At the GGA-PBEsol level, rutile-type TaO2 (-3.6% biaxial strain in the (110) plane) shows a calculated band gap of 0.00 eV. Measurements on TaO2 (P42/mnm) find a band gap of 0.3 eV (film, spectroscopic ellipsometry).

According to HSE, orthorhombic BaSiBi2 in Cmcm has a calculated band gap of 0.00 eV.

At the HSE level, Li2HgGeS2Se2 in Fmm2 (+2% biaxial strain in the (001) plane) shows a calculated band gap of 2.01 eV.

At the r²SCAN level, Ca2ReO4 in I4/mmm (remark: doubtful) shows a calculated band gap of 0.00 eV.

According to SG4, hexagonal Ga3Nb4 in P6/mmm (+1% uniaxial strain along [1-100], other dimensions held) has a calculated band gap of 0.00 eV.

At the r²SCAN level, trigonal MnLiCs2I6 in P-3m1 shows a calculated band gap of 0.00 eV.

At the GGA-PBEsol level, orthorhombic AlSnF5 in Immm shows a calculated band gap of 3.60 eV.

According to r²SCAN, tetragonal Ga6AuLa in P4/mmm (-1.5% biaxial strain in the (001) plane) has a calculated band gap of 0.00 eV.